Relaxed structures from a DFT study of Mn on Cd's site in CdS (F-43m)

They can include metastable forms and reference structures, such as a clean host or a free molecule. Learned potentials proposed many of the starting structures, and made any amorphous part.

A periodic cell (Cd26MnS27, charge +3, atomic moments summing to 2.2 μB), relaxed in r2SCAN with forces of up to 0.13 eV/Å left:
54
Lattice="-8.8163 0 8.8163 0 8.8163 8.8163 -8.8163 8.8163 0" pbc="T T T"
Cd -2.931 2.936 0.04
Cd -5.868 5.878 0.016
Cd -0.04 2.941 2.94
Cd -5.881 2.975 2.934
Cd -5.874 8.785 2.944
Cd -2.954 0.04 2.956
Cd -8.798 5.876 2.951
S -4.408 4.425 4.408
S -7.362 7.355 4.412
S -10.286 10.286 4.421
Cd -5.861 0.039 5.858
Cd -8.775 2.94 5.877
Cd -2.938 2.974 5.878
Cd -11.746 5.882 5.884
Cd -5.879 5.894 5.877
Cd -0.019 5.876 5.863
Cd -8.825 8.827 5.896
Cd -2.937 8.788 5.879
Cd -5.884 11.754 5.882
S -10.286 7.339 7.347
S -13.213 10.284 7.347
S -7.348 10.284 7.348
S -7.353 4.412 7.354
S -4.409 7.357 7.364
S -10.27 13.238 7.363
Cd -5.88 2.938 8.775
Cd -8.816 5.902 8.816
Cd -2.949 5.879 8.798
Cd -11.732 8.827 8.808
Cd -5.904 8.826 8.823
Cd -8.82 11.743 8.814
Mn -8.81 17.581 8.82
S -16.326 10.129 10.135
S -10.165 16.299 10.183
S -10.277 4.412 10.281
S -7.346 7.339 10.29
S -13.222 7.357 10.271
S -10.286 10.284 10.288
S -4.419 10.283 10.285
S -13.23 13.207 10.283
S -7.365 13.237 10.268
Cd -5.886 5.883 11.747
Cd -8.812 8.826 11.732
Cd -11.755 5.894 11.754
Cd -11.75 11.753 11.752
S -10.27 7.356 13.224
S -13.223 10.275 13.228
S -7.345 10.285 13.211
S -16.164 13.208 13.219
S -10.281 13.208 13.233
S -13.222 16.151 13.225
S -13.215 13.207 16.17
S -10.112 10.128 16.322
S -16.277 16.298 16.269

A periodic cell (Cd26MnS27, charge +1, atomic moments summing to 3.8 μB), relaxed in r2SCAN with forces of up to 0.11 eV/Å left:
54
Lattice="-8.8163 0 8.8163 0 8.8163 8.8163 -8.8163 8.8163 0" pbc="T T T"
Cd -5.892 5.886 0.019
Cd -2.917 0.024 2.925
Cd -5.87 2.927 2.942
Cd -8.789 5.88 2.94
Cd -2.956 5.889 2.942
S -4.407 4.389 4.41
S -7.339 7.348 4.409
S -10.266 10.272 4.407
Cd -5.9 0.024 5.89
Cd -8.816 2.947 5.888
Cd -11.754 5.891 5.881
Cd -5.862 5.888 5.873
Cd -0.029 5.883 5.877
Cd -8.806 8.813 5.895
Cd -11.763 11.742 5.874
S -7.343 4.411 7.344
S -4.392 7.351 7.345
S -7.338 10.283 7.348
S -10.287 13.2 7.344
S -10.287 7.343 7.351
S -13.238 10.272 7.363
Cd -11.738 2.947 8.814
Cd -5.892 2.95 8.817
Cd -8.817 5.887 8.816
Cd -2.924 5.886 8.795
Cd -11.753 8.813 8.823
Cd -5.88 8.813 8.809
Cd -8.816 11.744 8.816
Mn -8.812 17.605 8.82
S -16.258 10.208 10.195
S -10.175 16.225 10.189
S -10.287 4.411 10.29
S -7.344 7.343 10.284
S -13.239 7.352 10.289
S -10.293 10.283 10.286
S -4.393 10.272 10.271
S -13.219 13.233 10.281
S -7.344 13.201 10.289
Cd -8.817 2.949 11.746
Cd -14.715 8.845 11.742
Cd -8.827 8.813 11.737
Cd -5.879 5.891 11.751
Cd -11.755 11.763 11.752
S -10.293 7.349 13.224
S -13.222 10.288 13.227
S -7.364 10.272 13.226
S -16.164 13.232 13.229
S -10.284 13.23 13.223
S -13.224 16.177 13.225
Cd -11.731 8.845 14.71
Cd -14.694 11.763 14.696
S -13.227 13.231 16.169
S -10.185 10.204 16.259
S -16.272 16.225 16.26

A periodic cell (Cd26MnS27, charge -1), relaxed in r2SCAN with forces of up to 0.22 eV/Å left:
54
Lattice="-8.8163 0 8.8163 0 8.8163 8.8163 -8.8163 8.8163 0" pbc="T T T"
Cd -8.776 11.694 2.917
S -4.406 4.396 4.41
S -7.337 7.335 4.412
S -10.283 10.263 4.407
Cd -5.888 5.861 5.894
Cd -8.808 8.809 5.878
Cd -11.754 11.752 5.879
S -4.403 7.339 7.342
S -13.228 10.263 7.347
S -7.346 10.286 7.35
S -10.284 13.228 7.347
S -7.356 4.352 7.356
S -10.282 7.331 7.353
Mn -8.823 0.116 8.81
Cd -8.817 5.854 8.816
Cd -14.756 5.956 8.8
Cd -11.756 8.811 8.825
Cd -5.876 8.812 8.81
Cd -8.815 11.77 8.818
Cd -11.684 14.777 8.836
Cd -14.72 11.692 8.853
S -10.047 16.366 10.058
S -16.289 10.081 10.161
S -10.274 4.352 10.28
S -13.221 7.337 10.297
S -7.35 7.331 10.282
S -10.284 10.286 10.286
S -4.396 10.26 10.288
S -13.218 13.242 10.254
S -7.341 13.225 10.29
Cd -11.74 5.862 11.744
Cd -8.833 14.771 11.691
Cd -11.668 17.584 11.676
Cd -14.702 8.848 11.75
Cd -8.824 8.812 11.756
Cd -5.875 11.747 11.754
Cd -11.756 11.783 11.751
Cd -14.683 14.698 11.764
S -10.291 7.339 13.229
S -13.227 10.319 13.222
S -7.344 10.262 13.231
S -16.19 13.243 13.233
S -10.266 13.243 13.214
S -13.224 16.202 13.224
Cd -11.752 8.858 14.696
Cd -8.859 11.703 14.705
Cd -14.696 11.783 14.695
Cd -11.767 14.699 14.682
Cd -17.612 14.779 14.765
Cd -14.775 17.586 14.775
S -13.233 13.242 16.187
S -10.166 10.102 16.281
S -16.388 16.367 16.403
Cd -11.738 11.703 17.592

A periodic cell (Cd26MnS27, charge -1, atomic moments summing to 4 μB), relaxed in r2SCAN:
54
Lattice="-8.8163 0 8.8163 0 8.8163 8.8163 -8.8163 8.8163 0" pbc="T T T"
Mn -8.812 8.806 0.007
Cd -2.919 0 2.921
Cd -5.875 2.937 2.938
Cd -8.819 5.894 2.924
Cd -2.945 5.886 2.941
S -4.407 4.4 4.409
S -7.343 7.346 4.404
S -10.28 10.279 4.409
Cd -2.942 2.937 5.878
Cd -11.758 5.885 5.874
Cd -5.873 5.885 5.875
Cd -8.811 8.818 5.879
S -7.346 4.407 7.346
S -10.287 7.345 7.347
S -4.399 7.346 7.346
S -7.341 10.282 7.347
S -10.284 13.216 7.348
S -13.229 10.279 7.352
Cd -11.734 2.93 8.806
Cd -5.897 2.93 8.824
Cd -8.816 5.885 8.816
Cd -11.759 8.818 8.818
Cd -5.873 8.818 8.814
Cd -8.816 11.753 8.816
Cd -11.738 14.711 8.82
S -16.235 10.221 10.217
S -10.223 16.219 10.226
S -10.285 4.408 10.288
S -13.232 7.347 10.288
S -7.344 7.345 10.287
S -10.289 10.282 10.286
S -4.401 10.28 10.283
S -13.226 13.223 10.278
S -7.346 13.216 10.286
Cd -8.81 2.933 11.741
Cd -14.711 8.842 11.738
Cd -5.874 5.885 11.756
Cd -8.821 8.819 11.754
Cd -11.756 11.765 11.755
S -10.288 7.346 13.229
S -13.223 10.283 13.226
S -7.351 10.28 13.226
S -16.168 13.226 13.225
S -10.279 13.223 13.227
S -13.223 16.172 13.225
Cd -8.815 5.898 14.709
Cd -11.737 8.842 14.712
Cd -5.897 8.817 14.709
Cd -8.826 11.745 14.711
Cd -14.692 11.766 14.693
S -10.208 10.215 16.24
S -13.22 13.224 16.171
S -16.225 16.222 16.226
Cd -14.71 14.712 17.627

A periodic cell (Cd26MnS27, atomic moments summing to 4.5 μB), relaxed in r2SCAN:
54
Lattice="-8.8163 0 8.8163 0 8.8163 8.8163 -8.8163 8.8163 0" pbc="T T T"
Cd -5.873 2.939 2.935
Cd -8.817 5.894 2.927
Cd -2.948 5.887 2.938
Cd -11.736 8.819 2.924
S -4.407 4.401 4.409
S -7.343 7.346 4.407
S -10.282 10.281 4.412
Cd -8.819 2.931 5.893
Cd -2.944 2.939 5.881
Cd -11.758 5.886 5.875
Cd -5.869 5.887 5.877
Cd -8.813 8.819 5.88
S -7.345 4.41 7.347
S -10.288 7.345 7.348
S -4.397 7.347 7.348
S -7.341 10.281 7.348
S -10.284 13.217 7.349
S -13.231 10.28 7.353
Cd -11.73 2.929 8.806
Cd -5.9 2.931 8.825
Cd -8.817 5.887 8.816
Cd -11.761 8.82 8.817
Cd -5.872 8.82 8.815
Cd -8.816 11.754 8.816
Cd -11.739 14.711 8.823
Mn -8.813 17.612 8.819
S -16.233 10.223 10.22
S -10.227 16.214 10.233
S -10.286 4.41 10.287
S -13.234 7.347 10.286
S -7.343 7.345 10.286
S -10.289 10.281 10.287
S -4.399 10.28 10.282
S -13.227 13.222 10.28
S -7.346 13.217 10.285
Cd -8.814 2.932 11.74
Cd -14.714 8.841 11.738
Cd -5.875 5.886 11.757
Cd -8.82 8.82 11.753
Cd -11.757 11.765 11.755
S -10.289 7.346 13.226
S -13.222 10.28 13.226
S -7.348 10.281 13.222
S -16.167 13.222 13.224
S -10.279 13.221 13.228
S -13.223 16.171 13.225
Cd -8.817 5.895 14.705
Cd -11.733 8.841 14.713
Cd -5.897 8.819 14.708
Cd -14.692 11.765 14.694
S -10.21 10.219 16.233
S -13.218 13.22 16.171
S -16.22 16.214 16.217
Cd -14.71 14.71 17.624

A periodic cell (Cd26MnS27, charge +2, atomic moments summing to 3 μB), relaxed in r2SCAN with forces of up to 0.13 eV/Å left:
54
Lattice="-8.8163 0 8.8163 0 8.8163 8.8163 -8.8163 8.8163 0" pbc="T T T"
Mn -8.814 8.811 0.003
Cd -8.809 5.923 2.932
Cd -2.931 5.851 2.932
Cd -8.819 11.731 2.938
Cd -2.952 0.046 2.953
Cd -5.867 8.8 2.951
S -4.405 4.388 4.411
S -7.337 7.338 4.427
S -10.276 10.278 4.426
Cd -5.865 0.046 5.862
Cd -11.748 5.889 5.885
Cd -5.882 5.85 5.886
Cd -8.809 8.814 5.898
Cd -2.949 8.811 5.866
Cd -11.741 11.778 5.893
Cd -5.887 11.767 5.888
S -4.417 7.342 7.341
S -7.36 4.36 7.36
S -10.279 7.331 7.354
S -13.209 10.277 7.356
S -7.346 10.287 7.35
S -10.27 13.251 7.362
Cd -14.704 5.924 8.823
Cd -8.816 5.872 8.815
Cd -2.93 5.922 8.808
Cd -11.736 8.815 8.823
Cd -5.895 8.816 8.811
Cd -14.696 11.731 8.815
Cd -2.937 11.73 8.807
Cd -8.813 11.763 8.819
S -16.244 10.143 10.204
S -10.209 16.302 10.211
S -10.273 4.36 10.272
S -13.208 7.338 10.295
S -7.352 7.332 10.28
S -10.283 10.287 10.285
S -4.419 10.279 10.278
S -13.22 13.228 10.271
S -7.356 13.252 10.277
Cd -5.886 5.89 11.748
Cd -8.82 8.817 11.736
Cd -11.745 11.766 11.745
Cd -5.889 11.778 11.74
S -10.292 7.342 13.213
S -13.228 10.29 13.222
S -7.354 10.28 13.211
S -16.178 13.227 13.228
S -10.272 13.23 13.218
S -13.224 16.164 13.225
Cd -8.825 5.922 14.701
Cd -8.824 11.731 14.692
S -10.203 10.148 16.246
S -13.231 13.23 16.178
S -16.236 16.302 16.241

A periodic cell (Cd63MnS64, charge +1, atomic moments summing to 3.8 μB), relaxed in r2SCAN:
128
Lattice="-11.755 0 11.755 0 11.755 11.755 -11.755 11.755 0" pbc="T T T"
Cd -8.842 8.83 0.015
Cd -2.899 0.008 2.904
Cd -2.945 5.884 2.94
Cd -11.734 8.825 2.925
Cd -5.886 8.82 2.94
S -4.404 4.392 4.404
S -7.346 7.337 4.409
S -10.282 10.287 4.404
S -13.208 13.212 4.401
Cd -5.878 5.867 5.877
Cd -14.687 8.821 5.878
Cd -8.809 8.818 5.878
Cd -2.948 8.818 5.876
Cd -11.746 11.748 5.89
Cd -14.691 14.684 5.875
Cd -8.816 14.695 5.88
S -10.285 7.343 7.343
S -4.409 7.336 7.346
S -7.341 10.287 7.347
S -16.166 13.21 7.346
S -10.281 13.22 7.348
S -13.22 16.153 7.341
S -7.352 4.392 7.35
S -13.222 10.281 7.351
Cd -8.857 0.008 8.85
Cd -11.758 2.928 8.839
Cd -14.695 5.885 8.816
Cd -8.811 5.884 8.814
Cd -2.947 5.862 8.81
Cd -17.636 8.821 8.823
Cd -11.751 8.816 8.819
Cd -5.87 8.821 8.814
Cd -0.022 8.826 8.83
Cd -14.692 11.752 8.822
Cd -8.814 11.753 8.818
Cd -17.639 14.683 8.821
Cd -11.755 14.688 8.817
Cd -5.877 14.695 8.817
Cd -8.822 17.633 8.82
S -10.289 4.407 10.289
S -13.226 7.345 10.286
S -7.339 7.345 10.287
S -16.165 10.282 10.289
S -10.284 10.282 10.286
S -4.394 10.289 10.285
S -19.118 13.211 10.3
S -13.224 13.219 10.287
S -7.342 13.22 10.284
S -16.172 16.152 10.29
S -10.283 16.153 10.285
S -13.223 19.083 10.285
Cd -14.665 2.927 11.749
Cd -2.913 8.83 11.739
Cd -5.882 11.749 11.747
Cd -8.845 2.928 11.76
Cd -11.755 5.89 11.755
Cd -14.694 8.817 11.758
Cd -8.816 8.817 11.752
Cd -17.629 11.749 11.762
Cd -11.755 11.753 11.755
Cd -14.695 14.687 11.755
Cd -8.815 14.687 11.754
Cd -17.63 17.636 11.762
Cd -11.755 17.613 11.755
Mn -11.754 23.492 11.756
S -22.131 13.142 13.14
S -13.116 22.098 13.129
S -13.221 4.406 13.222
S -16.171 7.345 13.223
S -10.283 7.345 13.225
S -19.116 10.289 13.225
S -13.226 10.282 13.224
S -7.345 10.282 13.221
S -16.168 13.22 13.226
S -10.286 13.219 13.223
S -4.392 13.211 13.21
S -19.12 16.145 13.22
S -13.227 16.153 13.225
S -7.338 16.152 13.22
S -16.138 19.122 13.218
S -10.287 19.083 13.224
Cd -11.752 2.929 14.671
Cd -8.815 5.885 14.694
Cd -11.759 8.816 14.69
Cd -5.875 8.822 14.687
Cd -20.601 11.771 14.67
Cd -14.696 11.753 14.691
Cd -8.819 11.752 14.688
Cd -17.633 14.695 14.693
Cd -11.755 14.688 14.692
Cd -5.872 14.683 14.688
Cd -14.689 17.632 14.689
Cd -8.809 17.617 14.699
S -19.12 13.22 16.146
S -22.043 16.146 16.147
S -13.218 19.119 16.144
S -16.13 22.047 16.133
S -13.225 7.343 16.167
S -16.17 10.287 16.163
S -10.287 10.281 16.16
S -13.229 13.22 16.162
S -7.343 13.21 16.164
S -16.163 16.166 16.162
S -10.29 16.153 16.169
S -19.097 19.109 16.165
Cd -8.823 8.821 17.632
Cd -11.764 11.748 17.619
Cd -17.632 11.768 17.633
Cd -14.694 14.695 17.63
Cd -8.82 14.684 17.633
Cd -23.506 17.634 17.633
Cd -17.633 17.636 17.633
Cd -11.76 17.633 17.632
Cd -17.633 23.495 17.632
S -13.228 10.287 19.106
S -16.143 13.22 19.121
S -10.302 13.212 19.11
S -13.221 16.145 19.12
S -19.102 16.166 19.104
S -22.047 19.119 19.122
S -16.167 19.108 19.101
S -19.134 22.047 19.132
Cd -14.664 11.772 20.596
S -16.144 16.145 22.046
S -19.126 19.121 22.048
S -13.132 13.141 22.127
S -22.148 22.098 22.137
Cd -17.636 17.635 23.502

A periodic cell (Cd63MnS64, atomic moments summing to 4.5 μB), relaxed in r2SCAN:
128
Lattice="-11.755 0 11.755 0 11.755 11.755 -11.755 11.755 0" pbc="T T T"
Cd -5.871 2.937 2.934
Cd -8.817 5.882 2.935
Cd -11.756 8.841 2.917
Cd -14.667 11.754 2.914
S -4.407 4.406 4.408
S -7.347 7.345 4.408
S -10.286 10.289 4.403
S -13.22 13.221 4.405
Cd -8.818 2.938 5.879
Cd -2.938 2.938 5.875
Cd -11.758 5.88 5.878
Cd -5.878 5.879 5.877
Cd -14.692 8.822 5.874
Cd -8.816 8.824 5.873
Cd -11.754 11.757 5.877
S -7.348 4.406 7.348
S -10.283 7.347 7.345
S -4.408 7.345 7.348
S -13.224 10.285 7.348
S -7.343 10.286 7.347
S -16.166 13.223 7.348
S -10.284 13.223 7.348
S -13.225 16.162 7.347
Cd -11.758 2.917 8.842
Cd -5.885 2.937 8.82
Cd -14.692 5.879 8.817
Cd -8.816 5.88 8.818
Cd -2.939 5.882 8.819
Cd -17.637 8.822 8.817
Cd -11.754 8.819 8.816
Cd -5.87 8.825 8.819
Cd -14.696 11.757 8.816
Cd -8.814 11.758 8.816
Cd -11.756 14.696 8.816
Cd -8.819 17.639 8.818
S -10.288 4.407 10.288
S -13.225 7.348 10.286
S -7.343 7.348 10.286
S -16.166 10.286 10.287
S -10.284 10.285 10.286
S -4.399 10.289 10.288
S -19.111 13.222 10.29
S -13.225 13.223 10.286
S -7.343 13.222 10.287
S -16.166 16.161 10.287
S -10.285 16.16 10.286
S -13.222 19.104 10.289
Cd -14.662 2.916 11.747
Cd -8.847 2.918 11.762
Cd -11.755 5.883 11.755
Cd -5.879 5.88 11.761
Cd -14.696 8.82 11.755
Cd -8.814 8.82 11.755
Cd -17.639 11.758 11.755
Cd -11.755 11.757 11.755
Cd -5.872 11.757 11.755
Cd -14.696 14.695 11.755
Cd -8.814 14.695 11.755
Cd -11.755 17.633 11.755
Cd -14.669 20.597 11.761
Mn -11.752 23.497 11.758
S -13.222 4.406 13.222
S -16.167 7.348 13.225
S -10.285 7.348 13.225
S -19.111 10.289 13.222
S -13.225 10.285 13.225
S -7.344 10.286 13.224
S -22.114 13.156 13.156
S -16.167 13.223 13.224
S -10.284 13.223 13.225
S -4.399 13.222 13.221
S -19.118 16.149 13.218
S -13.225 16.16 13.225
S -7.343 16.161 13.224
S -16.151 19.113 13.218
S -10.288 19.104 13.221
S -13.157 22.101 13.162
Cd -11.752 2.919 14.669
Cd -14.695 5.88 14.692
Cd -8.818 5.879 14.693
Cd -17.641 8.825 14.69
Cd -11.757 8.819 14.694
Cd -5.874 8.822 14.693
Cd -20.599 11.77 14.668
Cd -14.696 11.758 14.693
Cd -8.815 11.758 14.693
Cd -17.636 14.697 14.692
Cd -11.754 14.696 14.694
Cd -14.691 17.639 14.692
S -22.048 16.15 16.15
S -13.226 7.347 16.166
S -16.167 10.286 16.163
S -10.286 10.285 16.163
S -19.116 13.218 16.15
S -13.225 13.223 16.163
S -7.344 13.223 16.163
S -16.162 16.163 16.163
S -10.285 16.162 16.164
S -19.102 19.104 16.163
S -13.216 19.113 16.152
S -16.149 22.048 16.151
Cd -11.752 5.88 17.632
Cd -14.695 8.824 17.636
Cd -8.819 8.822 17.636
Cd -17.632 11.766 17.633
Cd -11.757 11.757 17.633
Cd -20.573 14.697 17.63
Cd -14.692 14.697 17.635
Cd -17.633 17.637 17.633
Cd -17.633 23.507 17.632
S -13.223 10.289 19.107
S -16.148 13.218 19.117
S -10.289 13.221 19.106
S -13.216 16.148 19.117
S -19.102 16.163 19.104
S -22.048 19.113 19.114
S -16.162 19.104 19.103
S -19.115 22.048 19.115
Cd -11.754 8.841 20.593
Cd -14.665 11.77 20.599
Cd -8.843 11.754 20.596
Cd -17.629 14.697 20.573
S -16.146 16.148 22.048
S -19.114 19.113 22.048
S -13.148 13.153 22.112
S -22.107 22.101 22.104
Cd -17.631 17.634 23.504
Cd -20.596 20.597 23.503

A periodic cell (Cd63MnS64, charge +2, atomic moments summing to 3 μB), relaxed in r2SCAN:
128
Lattice="-11.755 0 11.755 0 11.755 11.755 -11.755 11.755 0" pbc="T T T"
Cd -2.942 0.034 2.941
Cd -8.824 5.895 2.931
Cd -5.863 8.803 2.942
Cd -11.747 8.863 2.927
Cd -8.808 11.738 2.948
Cd -11.759 14.658 2.926
S -4.402 4.399 4.405
S -7.345 7.343 4.41
S -10.283 10.289 4.423
S -13.215 13.216 4.423
Cd -5.878 0.004 5.878
Cd -5.876 5.872 5.879
Cd -14.692 8.826 5.885
Cd -8.812 8.803 5.893
Cd -2.94 8.805 5.865
Cd -11.75 11.753 5.908
Cd -5.878 11.757 5.877
Cd -14.691 14.707 5.894
Cd -8.817 14.696 5.888
S -4.405 7.344 7.35
S -7.346 10.285 7.349
S -7.35 4.399 7.353
S -10.292 7.332 7.357
S -13.223 10.279 7.357
S -16.161 13.22 7.35
S -10.282 13.227 7.356
S -13.213 16.175 7.356
Cd -8.815 0.034 8.813
Cd -14.693 5.882 8.818
Cd -8.825 5.863 8.825
Cd -17.627 8.826 8.819
Cd -11.754 8.816 8.825
Cd -5.89 8.805 8.815
Cd -2.946 11.746 8.809
Cd -14.687 11.76 8.824
Cd -8.82 11.753 8.822
Cd -17.617 14.707 8.82
Cd -11.754 14.698 8.826
Cd -5.889 14.698 8.816
Cd -8.823 17.644 8.824
Cd -14.683 17.65 8.827
S -10.299 4.375 10.298
S -13.222 7.335 10.288
S -7.354 7.333 10.294
S -16.154 10.28 10.287
S -10.287 10.282 10.288
S -4.418 10.293 10.285
S -19.088 13.216 10.295
S -13.221 13.224 10.29
S -7.353 13.228 10.283
S -16.155 16.175 10.297
S -10.286 16.17 10.289
S -13.21 19.133 10.301
Cd -2.922 8.866 11.748
Mn -11.753 0.005 11.758
Cd -11.756 5.88 11.755
Cd -14.685 8.816 11.756
Cd -8.825 8.816 11.755
Cd -20.586 8.864 11.763
Cd -17.604 11.753 11.761
Cd -11.755 11.757 11.756
Cd -5.905 11.755 11.752
Cd -20.586 14.657 11.752
Cd -14.685 14.697 11.757
Cd -8.823 14.698 11.756
Cd -2.928 14.658 11.751
Cd -17.631 17.639 11.769
Cd -11.752 17.635 11.758
S -13.134 22.173 13.142
S -13.213 4.375 13.211
S -16.154 7.332 13.218
S -10.288 7.336 13.222
S -19.088 10.29 13.228
S -13.222 10.282 13.223
S -7.355 10.28 13.224
S -22.117 13.084 13.15
S -16.155 13.227 13.229
S -10.288 13.225 13.222
S -4.42 13.219 13.217
S -19.127 16.133 13.221
S -13.222 16.17 13.224
S -7.354 16.175 13.216
S -16.136 19.137 13.219
S -10.296 19.133 13.214
Cd -14.685 5.863 14.685
Cd -8.82 5.881 14.691
Cd -11.756 8.816 14.685
Cd -5.885 8.827 14.692
Cd -14.689 11.753 14.689
Cd -8.822 11.761 14.688
Cd -17.623 14.696 14.694
Cd -11.755 14.698 14.687
Cd -5.892 14.708 14.691
Cd -14.687 17.643 14.688
S -22.044 16.133 16.139
S -13.219 19.136 16.138
S -16.145 22.045 16.146
S -13.217 7.333 16.155
S -16.162 10.285 16.164
S -10.286 10.28 16.154
S -19.113 13.227 16.152
S -13.228 13.228 16.156
S -7.348 13.221 16.162
S -16.161 16.175 16.159
S -10.295 16.175 16.156
S -19.103 19.1 16.162
Cd -8.819 8.827 17.625
Cd -11.759 11.755 17.603
Cd -14.695 14.698 17.621
Cd -8.819 14.708 17.617
Cd -23.497 17.639 17.635
Cd -17.633 17.64 17.633
Cd -11.768 17.64 17.63
S -13.225 10.293 19.091
S -16.154 13.228 19.112
S -10.294 13.219 19.09
S -13.223 16.137 19.123
S -19.107 16.175 19.105
S -22.046 19.136 19.129
S -16.164 19.102 19.103
S -19.12 22.045 19.12
Cd -11.763 8.865 20.586
Cd -11.758 14.66 20.581
S -16.142 16.137 22.043
S -19.128 19.136 22.047
S -13.146 13.091 22.117
S -22.125 22.173 22.13
Cd -17.636 17.64 23.497

A periodic cell (Cd26MnS27, charge +2, net moment 3 μB), relaxed in HSE06:
54
Lattice="-8.8163 0 8.8163 0 8.8163 8.8163 -8.8163 8.8163 0" pbc="T T T"
Cd -5.888 2.967 2.927
Cd -8.804 5.908 2.947
Cd -2.935 5.855 2.934
Cd -8.833 11.739 2.946
Cd -2.964 0.052 2.963
Cd -5.849 8.787 2.968
S -4.405 4.393 4.411
S -7.343 7.341 4.429
S -10.277 10.278 4.432
Cd -5.854 0.052 5.852
Cd -2.926 2.964 5.891
Cd -11.751 5.89 5.883
Cd -5.881 5.854 5.882
Cd -8.812 8.818 5.903
Cd -2.963 8.796 5.853
Cd -5.887 11.766 5.887
S -4.425 7.343 7.346
S -7.358 4.375 7.358
S -10.28 7.33 7.352
S -13.202 10.278 7.356
S -7.348 10.289 7.352
S -10.27 13.25 7.363
Cd -14.687 5.909 8.828
Cd -8.817 5.877 8.816
Cd -2.942 5.912 8.802
Cd -11.731 8.817 8.82
Cd -5.899 8.819 8.815
Cd -14.688 11.738 8.8
Cd -2.947 11.738 8.822
Cd -8.813 11.763 8.819
Mn -8.816 17.628 8.815
S -16.225 10.143 10.226
S -10.216 16.289 10.227
S -10.275 4.375 10.275
S -13.203 7.341 10.289
S -7.351 7.331 10.281
S -10.281 10.289 10.283
S -4.428 10.281 10.28
S -13.225 13.222 10.28
S -7.357 13.25 10.275
Cd -5.884 5.89 11.749
Cd -8.818 8.819 11.731
Cd -11.745 11.766 11.745
S -10.287 7.344 13.206
S -13.225 10.299 13.224
S -7.352 10.281 13.204
S -16.168 13.222 13.223
S -10.284 13.222 13.225
S -13.225 16.157 13.224
Cd -8.83 5.911 14.688
Cd -8.81 11.738 14.685
S -10.226 10.155 16.224
S -13.224 13.222 16.166
S -16.221 16.287 16.231

A periodic cell (Cd26MnS27, charge +1, net moment 4 μB), relaxed in HSE06 with forces of up to 0.11 eV/Å left:
54
Lattice="-8.8163 0 8.8163 0 8.8163 8.8163 -8.8163 8.8163 0" pbc="T T T"
Cd -5.884 5.88 0.023
Cd -2.92 0.026 2.927
Cd -5.872 2.932 2.941
Cd -8.786 5.877 2.945
Cd -2.953 5.888 2.943
S -4.408 4.39 4.409
S -7.338 7.348 4.409
S -10.272 10.272 4.408
Cd -5.897 0.026 5.888
Cd -8.81 2.95 5.886
Cd -2.945 2.932 5.874
Cd -11.752 5.891 5.882
Cd -5.864 5.888 5.872
Cd -0.031 5.878 5.871
Cd -8.806 8.813 5.89
S -7.345 4.413 7.346
S -10.287 7.347 7.349
S -4.396 7.35 7.343
S -7.339 10.281 7.346
S -10.285 13.202 7.346
S -13.234 10.272 7.356
Cd -11.741 2.949 8.82
Cd -5.889 2.952 8.811
Cd -8.817 5.891 8.816
Cd -2.932 5.88 8.791
Cd -11.753 8.814 8.824
Cd -5.879 8.815 8.809
Cd -8.816 11.742 8.816
Mn -8.812 17.618 8.821
S -16.236 10.227 10.218
S -10.195 16.203 10.206
S -10.286 4.413 10.288
S -13.235 7.349 10.291
S -7.344 7.347 10.284
S -10.291 10.281 10.287
S -4.397 10.272 10.277
S -13.221 13.23 10.283
S -7.346 13.203 10.288
Cd -8.824 2.952 11.748
Cd -14.709 8.838 11.747
Cd -8.826 8.814 11.742
Cd -5.881 5.892 11.75
Cd -11.754 11.761 11.753
S -10.293 7.349 13.225
S -13.223 10.287 13.226
S -7.359 10.273 13.226
S -16.164 13.229 13.227
S -10.282 13.229 13.225
S -13.223 16.178 13.225
Cd -11.738 8.839 14.705
Cd -14.694 11.761 14.696
S -10.207 10.222 16.236
S -13.225 13.23 16.169
S -16.253 16.204 16.243

A periodic cell (Cd26MnS27, net moment 5 μB), relaxed in HSE06:
54
Lattice="-8.8163 0 8.8163 0 8.8163 8.8163 -8.8163 8.8163 0" pbc="T T T"
Cd -2.924 0.004 2.928
Cd -5.876 2.942 2.936
Cd -8.816 5.892 2.931
S -4.407 4.402 4.409
S -7.345 7.346 4.408
S -10.282 10.282 4.41
Cd -5.892 0.004 5.888
Cd -8.818 2.934 5.891
Cd -2.941 2.942 5.879
Cd -11.756 5.884 5.876
Cd -5.873 5.886 5.877
Cd -8.814 8.821 5.879
S -7.347 4.409 7.347
S -10.286 7.345 7.348
S -4.401 7.346 7.347
S -7.343 10.282 7.348
S -10.283 13.219 7.35
S -13.229 10.282 7.35
Cd -11.735 2.932 8.81
Cd -5.896 2.934 8.821
Cd -8.817 5.886 8.816
Cd -2.927 5.892 8.82
Cd -11.759 8.821 8.817
Cd -5.874 8.821 8.816
Cd -8.816 11.756 8.816
Mn -8.813 17.616 8.819
S -16.217 10.237 10.236
S -10.24 16.2 10.246
S -10.284 4.409 10.287
S -13.23 7.346 10.287
S -7.345 7.346 10.286
S -10.288 10.282 10.287
S -4.402 10.282 10.284
S -13.226 13.22 10.282
S -7.347 13.22 10.285
Cd -8.815 2.935 11.743
Cd -14.71 8.835 11.742
Cd -11.76 5.886 11.755
Cd -5.877 5.885 11.756
Cd -8.819 8.821 11.753
Cd -11.756 11.764 11.756
S -10.286 7.346 13.226
S -13.223 10.279 13.226
S -7.349 10.282 13.224
S -16.167 13.221 13.224
S -10.279 13.22 13.227
S -13.223 16.166 13.225
Cd -8.817 5.892 14.701
Cd -11.737 8.835 14.708
Cd -14.693 11.764 14.693
S -10.226 10.234 16.218
S -13.22 13.219 16.169
S -16.206 16.2 16.204
Cd -14.705 14.708 17.627
